rigid-ion Morse (force field) run on Ba2CaO9Ti3 in Cmmm, #65 (remark: without LO-TO splitting) finished: highest Γ-point phonon frequency = 734 cm-1
SevenNet-l3i5 (machine-learned potential) run on C2CoFeO6 in R-3, #148 (remark: without LO-TO splitting) finished: highest Γ-point phonon frequency = 1285 cm-1
GGA-PBEsol run on CaZrO3 (calcium zirconium oxide) in P4mm, #99 (remark: without LO-TO splitting) finished: highest Γ-point phonon frequency = 594 cm-1
PBE+D3(BJ) run on ordered W0.25Mo0.75S2 in P-6m2, #187 (remark: without LO-TO splitting) finished: highest Γ-point phonon frequency = 469 cm-1
GGA-PBE run on KMgSb in P4/nmm, #129, -2% biaxial strain in the (001) plane (remark: without LO-TO splitting) finished: highest Γ-point phonon frequency = 268 cm-1
PET-OMat-S (machine-learned potential) run on MoGa4 in Immm (remark: without LO-TO splitting) finished: highest Γ-point phonon frequency = 293 cm-1
PET-MAD-S 1.6 (machine-learned potential) run on ClP2S4Sc in P4/mmm, #123 (remark: without LO-TO splitting) finished: highest Γ-point phonon frequency = 327 cm-1
r²SCAN run on YGa2N3 in P-3m1 (remark: without LO-TO splitting) finished: highest Γ-point phonon frequency = 637 cm-1
PET-OMAD-S (machine-learned potential) run on Mg3ZnO4 in Pm-3m, +3.6% shear strain between [001] and [110] (remark: without LO-TO splitting) finished: highest Γ-point phonon frequency = 526 cm-1
r²SCAN run on ordered ZnSe0.25Te0.75 in Pm, #6 (remark: without LO-TO splitting) finished: highest Γ-point phonon frequency = 202 cm-1
PBE+D3(BJ) run on BaB6 (barium boride) in Pm-3m, #221, -2.4% biaxial strain in the (110) plane (remark: without LO-TO splitting) finished: highest Γ-point phonon frequency = 1187 cm-1
PBE+D3(BJ) run on SSeSi in P3m1, #156, on the lattice of GeSSe (remark: without LO-TO splitting) finished: highest Γ-point phonon frequency = 475 cm-1
GGA-PBE run on N3Sc2Y in Cmcm, #63 (remark: without LO-TO splitting) finished: highest Γ-point phonon frequency = 567 cm-1
GGA-PBE run on InN in F-43m, +1.5% uniaxial strain along [110] (remark: without LO-TO splitting) finished: highest Γ-point phonon frequency = 436 cm-1; vs measured: InN (F-43m): highest zone-centre phonon = 457 cm⁻¹ (film, Raman scattering)
GGA-PBEsol run on IMgPZn in P3m1, #156 (remark: without LO-TO splitting) finished: highest Γ-point phonon frequency = 392 cm-1
revPBE+D3(BJ) run on CuAlSSe in R3m (remark: without LO-TO splitting) finished: highest Γ-point phonon frequency = 537 cm-1
GGA-PBE run on InGaS3 in R3c (remark: without LO-TO splitting) finished: highest Γ-point phonon frequency = 331 cm-1
r²SCAN run on PbBr2 (lead dibromide), nanosheet (remark: without LO-TO splitting) finished: highest Γ-point phonon frequency = 142 cm-1
GFN1-xTB (tight binding) run on ordered Ge0.75Si0.25 in R3m, #160, -3% biaxial strain in the (10-10) plane, other dimensions held (remark: without LO-TO splitting) finished: highest Γ-point phonon frequency = 363 cm-1
GGA-PBE run on ordered In0.5Al0.5As0.5Sb0.5 in Pmm2, #25, +0.75% biaxial strain in the (100) plane (remark: without LO-TO splitting) finished: highest Γ-point phonon frequency = 312 cm-1
GGA-PBEsol run on hcp osmium, +3% biaxial strain in the (11-20) plane (remark: without LO-TO splitting) finished: highest Γ-point phonon frequency = 178 cm-1
rSCAN run on fluorite calcium difluoride (remark: doubtful; without LO-TO splitting) finished: highest Γ-point phonon frequency = 335 cm-1; vs measured: highest zone-centre phonon = 320 cm⁻¹ (fluorite, Raman spectroscopy)
PW91 run on BaCaTi2O6 in P4mm (remark: without LO-TO splitting) finished: highest Γ-point phonon frequency = 751 cm-1
SevenNet-0 (machine-learned potential) run on ordered InGa0.5Al0.5O3 in Cm, #8 (remark: without LO-TO splitting) finished: highest Γ-point phonon frequency = 715 cm-1
MACE-MPA-0 (machine-learned potential) run on Mn6Se5Te in R32, #155 (remark: without LO-TO splitting) finished: highest Γ-point phonon frequency = 171 cm-1
rev-vdW-DF2 run on HfTe2 in P-3m1, +2% biaxial strain in the (0001) plane, other dimensions held (remark: without LO-TO splitting) finished: highest Γ-point phonon frequency = 165 cm-1
GGA-PBEsol run on zincite (zinc(II) oxide) (remark: without LO-TO splitting) finished: highest Γ-point phonon frequency = 532 cm-1; vs measured: highest zone-centre phonon = 552 cm⁻¹ (the silent B1 mode, at 10 K, by inelastic neutron scattering, on a single crystal)
PET-OMAD-S (machine-learned potential) run on TaC (tantalum monocarbide) in F-43m, #216 (remark: without LO-TO splitting) finished: highest Γ-point phonon frequency = 642 cm-1
MACE-MPA-0 (machine-learned potential) run on ordered K0.5Li0.5NbO3 in R3, #146 (remark: without LO-TO splitting) finished: highest Γ-point phonon frequency = 864 cm-1
PET-OMat-S (machine-learned potential) run on CoGePtSi in Pm, #6 (remark: without LO-TO splitting) finished: highest Γ-point phonon frequency = 422 cm-1
CHGNet 0.3.0 (machine-learned potential) run on chalcopyrite ZnGeAs2 in I-42d, -1% uniaxial strain along [001] (remark: without LO-TO splitting) finished: highest Γ-point phonon frequency = 174 cm-1; vs measured: unstrained ZnGeAs2 (I-42d): highest zone-centre phonon = 276 cm⁻¹ (room-temperature micro-Raman)
PET-OMat-S (machine-learned potential) run on ordered Ta0.2Nb0.8C in Amm2, #38 (remark: without LO-TO splitting) finished: highest Γ-point phonon frequency = 525 cm-1